1. SiP (silicon monophosphide) (Pnnm, orthorhombic), external pressure of 8 GPa: MACE-MPA-0 (machine-learned potential) cell volume per atom 16.5 A^3/atom; vs observed: SiP (Cmc21) at ambient pressure: volume 20.64 Å³/atom (293 K, diffraction)